Calculated properties

[DFT-PBEsol] AlB2-type yttrium diboride in P6/mmm, uniaxial [11-20] strain of +2%: mean transverse strain = -0.287 %
[rev-vdW-DF2] hexagonal graphite (carbon), -0.5% (0001) biaxial strain: volume = 8.6 Å³ per atom; vs measured: unstrained C (P63/mmc): volume 8.82 Å³/atom (diffraction)
[DFT-r2SCAN] AlB2-type hafnium diboride in P6/mmm: formation energy = -1.08 eV per atom; vs measured: formation enthalpy -336.1 kJ/mol (298 K)
[vdW-DF2] tetragonal PTO, +1% (001) biaxial strain (remark: doubtful): electron effective mass = 0.81 electron masses
[GFN1-xTB (tight binding)] c-boron phosphide, -3% (111) biaxial strain: hole mass (harmonic mean over directions) = 0.254 m_e, energy relative to the unstrained cell = 29.83 meV/atom, mean in-plane stress, positive in tension = -14.06 GPa
[DFT-r2SCAN] TaMoN2 in P-6m2: formation energy = -0.81 eV per atom
[GW (G0W0 from PBE)] rock-salt barium telluride: calculated smallest direct gap = 2.859 eV
[DFT (LDA)] RuAu in P-6m2: density of states within about 0.2 eV of the Fermi level = 1.454 states/eV per atom, mean Fermi velocity = 3.373 10⁵ m/s
[DFT-PBE] K2Te in Fm-3m, -1% biaxial strain in the (001) plane: electron effective mass = 0.29 electron masses
[revPBE+D3(BJ)] orthorhombic gallium in Cmce, +1% uniaxial deformation along [100], cell otherwise fixed (remark: doubtful): energy relative to the unstrained cell = 0.381 meV/atom
[DFT-PBEsol] PbS in Fm-3m, on the lattice of PbSe: shear modulus (Hill average) = 27.17 GPa, Young's modulus (Hill average) = 65.81 GPa, elastic constant C11 = 90.82 GPa, elastic constant C12 = 11.52 GPa, elastic constant C44 = 21.01 GPa; vs measured: unstrained PbS (Fm-3m): C12 29.8 GPa (300 K); unstrained PbS (cubic, Fm-3m): shear modulus 33 GPa (293 K, polycrystal average from single-crystal data), Young's modulus 84 GPa (293 K, polycrystal average from single-crystal data), C44 24.8 GPa; unstrained PbS (rock salt, Fm-3m): C11 127 GPa (300 K)
[DFT-PBEsol] CsNbF6 in R-3: lowest optical phonon at the zone centre (negative if imaginary) = 50.36 cm⁻¹